vdW-DF gives HfNb in P21/m a lowest zone-centre optic mode frequency (negative when imaginary) of 65.71 cm⁻¹.

DFT-HSE06 predicts that a 2D form of CrOCl (+1.6% biaxial strain in its plane) has an ionisation energy of 7.73 eV.

PET-OMAD-S (machine-learned potential) gives trigonal TiNb2N3 in P-3m1, No. 164 an arithmetic mean of the Voigt and Reuss shear moduli of 135.6 GPa, a Young's modulus (Voigt–Reuss–Hill average) of 351.7 GPa, an elastic tensor component C11 of 457.2 GPa, an elastic tensor component C12 of 157.2 GPa, an elastic tensor component C13 of 240.1 GPa and an elastic tensor component C33 of 409.6 GPa.

DFT-PBEsol gives a 2D form of NaBiCl4 a conduction band minimum below the vacuum level of 4.70 eV.

DFT (LDA) predicts that trigonal VSn2Se6 in P-3m1, No. 164 (+2.25% shear strain between [11-20] and [0001]) has a calculated band gap of 0.00 eV.

DFT-PBE gives monoclinic HfZrTi2Si4 in Pm, No. 6 a formation energy from the elements of -0.81 eV atom⁻¹.

PET-OMat-S (machine-learned potential) predicts that monoclinic SnSi2O6 in C2, No. 5 (at 6 GPa) has a V/N of 12.7 Å³/atom.

DFT (LDA) gives orthorhombic Co3RuSi8 in Pmmm, No. 47 a formation energy from the elements of -0.51 eV atom⁻¹.

DFT-HSE06 gives monoclinic GeSc2S2Te2 in Cm, No. 8 (at 4 GPa) a calculated E_g (direct) of 0.843 eV.

MS2 gives monoclinic PtIr2CoSi4 in Pm, No. 6 (remark: doubtful: it includes the strain energy of another functional's geometry) a formation energy from the elements of -0.53 eV atom⁻¹.

DFT-PBEsol predicts that Si11C in Cm has a mean density of states in a window of roughly ±0.4 eV centred on E_F of 0.091 states/eV per atom.

DFT (LDA) gives EuMg2Bi2 in P-3m1 a net magnetization of 1.40 μB per atom. Experimentally, EuMg2Bi2 (P-3m1) has a saturation moment per atom of 1.36 μB (trigonal CaAl2Si2-type, single crystal, 2 K, SQUID magnetometry).

DFT-PBE gives SbAgSn2In2 in P-6m2 (remark: doubtful: the k-mesh, or the interpolation on it, may be too coarse) a mean density of states in a window of roughly ±0.2 eV centred on E_F of 0.386 states/eV per atom.

DFT-PBEsol gives Ag3Al5 in Amm2 (+1.5% uniaxial strain along [001]) a calculated band gap of 0.00 eV.

GW (G0W0 from PBE) gives α-NaS in P-62m a calculated band gap of 2.96 eV.

DFT-r2SCAN gives a 2D form of SnTe an ionisation energy of 4.29 eV.

PET-OMat-S (machine-learned potential) predicts that cubic Ac2ZnSn in Fm-3m, No. 225 has a compression modulus of 42 GPa.

DFT-PBEsol gives tetragonal LaNi2Si2 in I4/mmm, No. 139 a formation energy from the elements of -0.82 eV atom⁻¹.

revPBE+D3 predicts that trigonal GaAlNAs in P3m1, No. 156 (-3% biaxial strain in the (0001) plane, other dimensions held) has a mean density of states in a window of roughly ±0.2 eV centred on E_F of 0.143 states/eV per atom.

DFT (LDA) predicts that zinc-blende GaN in F-43m has an arithmetic mean of the Voigt and Reuss shear moduli of 110.0 GPa, a Young's modulus (Voigt–Reuss–Hill average) of 278.5 GPa, an elastic tensor component C11 of 284.8 GPa, an elastic tensor component C12 of 155.4 GPa and an elastic tensor component C44 of 156.9 GPa. Experimentally, GaN (F-43m) has a C11 of 285 GPa (4.7 K, picosecond acoustics). Experimentally, GaN (F-43m) has a Young's modulus of 293 GPa (film, Berkovich nanoindentation), a C12 of 149 GPa (film, 515 nm, 295 K, surface Brillouin scattering) and a C44 of 157.7 GPa (film, 515 nm, 295 K, surface Brillouin scattering). Experimentally, GaN (hexagonal, P63mc) has a shear modulus of 121 GPa (Voigt average of measured single-crystal stiffnesses).

r²SCAN+D3(BJ) predicts that rhombohedral In8TeSSe6 in R3m, No. 160 (-1% biaxial strain in the (0001) plane) has a calculated band gap of 0.90 eV.

DFT-PBEsol gives TiNbGa2 in Pmmm (-1.5% biaxial strain in the (001) plane) (remark: doubtful) an average in-plane stress (tensile positive) of -4.261 GPa.

DFT-r2SCAN gives β-tridymite SiO2 (+2.4% uniaxial strain along [11-20]) an effective mass of electrons of 0.60 mₑ. In experiments on SiO2 (amorphous), the electron mass is 0.5 m_e (film, tunnelling effective mass, thermally grown thin oxide, Fowler-Nordheim tunnelling).

MACE-MPA-0 (machine-learned potential) gives tetragonal Pd3Ta in I4/mmm, No. 139 (on the lattice of Pd3Cu) (remark: without LO-TO splitting) a highest optical phonon frequency at Γ of 220 cm⁻¹.

DFT-PBE predicts that tetragonal MnGaGe in P4/nmm, No. 129 (+1% biaxial strain in the (100) plane, other dimensions held) has a calculated band gap of 0.00 eV.

LAK predicts that C54 TiSi2 in Fddd (at 5 GPa) has a mean density of states in a window of roughly ±0.2 eV centred on E_F of 0.323 states/eV per atom.

revTPSS predicts that cubic Ag2HgSi in F-43m, No. 216 has a mean density of states in a window of roughly ±0.2 eV centred on E_F of 0.472 states/eV per atom and an average band velocity magnitude at E_F of 7.336 10⁵ m/s.

DFT-PBEsol predicts that beta-Ge3N4 in P63/m (+2.4% biaxial strain in the (0001) plane, other dimensions held) (remark: doubtful) has a strain energy of 18.51 meV per atom.

PBE+D3(BJ) gives demicheleite-(Cl) (BiSCl) an a-axis length of 7.776 Å, a unit-cell parameter b of 3.986 Å, a c-axis lattice parameter of 9.746 Å, a ρ_calc of 6.079 g cm⁻³, an average nearest-neighbor distance ⟨d_NN⟩ of 2.729 Å and a distance from sulfur to the closest atom in its first coordination shell of 2.634 Å. As measured, it has a = 7.7, b = 4, c = 9.87 Å (diffraction, on the paper's own axes) and a density of 6.04 g/cm³ (298 K, X-ray).

DFT-PBEsol predicts that Pd8Ge3Si5 in Cm has a formation energy from the elements of -0.57 eV atom⁻¹.

DFT (LDA) gives rhombohedral K3NaMnCl6 in R-3c, No. 167 (spins ferromagnetic) an a-axis length of 11.55 Å, a c-axis lattice parameter of 13.44 Å, a ρ_calc of 2.616 g cm⁻³ and an average nearest-neighbor distance ⟨d_NN⟩ of 2.660 Å. In the lab, K3NaMnCl6 (R-3c) shows a = 12.097, c = 13.956 Å (diffraction).

PET-MAD-S 1.6 (machine-learned potential) predicts that NaMg2BO3F2 in R32 (at 5 GPa) has a V/N of 11.3 Å³/atom.